Calculated properties

formula; symmetry; case; functional; volume per atom [A^3/atom]; observed
Cd2Sn4Se5Te; P3m1; -; LDA; 25; -
Ag2GaAl2; P2/m; -; PBEsol; 17; -
CdPb₄STe₄; #166; at 8 GPa; HSE06; 28; -
ZnPdRhAg; #216; -; OFR2; 15; -
Al₂PtNb; #123; -1.5% uniaxial strain along [001]; PBEsol; 15; -
ZnNiPdCa₂; #44; -; PBEsol; 20; -
RhAgS₂; #166; -; SCAN; 19; -
MoSbBi; #139; +1.5% biaxial strain in the (001) plane; rVV10; 27; -
Cu₄MgP₂; #136; -; PET-OMAD-S (machine-learned potential); 13; -
SnZnCa; #186; at 1.5 GPa; LDA; 21; SnZnCa (P63mc) at ambient pressure: volume = 23.86 Å³/atom (diffraction)
ZnPb₄S₄Te; #44; -; r2SCAN; 33; -
Al₂AsSb; #115; +1.2% biaxial strain in the (001) plane; rSCAN; 26; -
RhCu3Ag; Cm; -; MACE-MPA-0 (machine-learned potential); 14; -
MgTe; #156; -; r2SCAN; 34; MgTe (P63mc): volume = 32.42 Å³/atom (diffraction)
V₄Ge₃Sn; #160; -; PET-OMat-S (machine-learned potential); 19; -
ZnMg₂N₂; #139; -1.2% biaxial strain in the (100) plane; LDA; 11; -
Cd₂Cu₂Ba₂S₅; #12; +2% uniaxial strain along [001]; r2SCAN; 23; -
NbHf₃CN₃; #221; -; r2SCAN+SOC; 12; -
ZnAl₅V₂; #65; -; PBEsol; 14; -
NiAs-type TiS; -; -2.4% biaxial strain in the (10-10) plane; vdW-DF3-opt1; 14; unstrained TiS (P63/mmc): volume = 15.18 Å³/atom (diffraction)
perovskite AlTi₃C; -; -; OFR2; 14; -
Cd₂Hg₂S₃Se; #156; -; PBEsol; 26; -
InZn₂AgSe₄; #121; -; SevenNet-0 (machine-learned potential); 26; -
AlAu₂; #225; -; MACE-MPA-0 (machine-learned potential); 19; -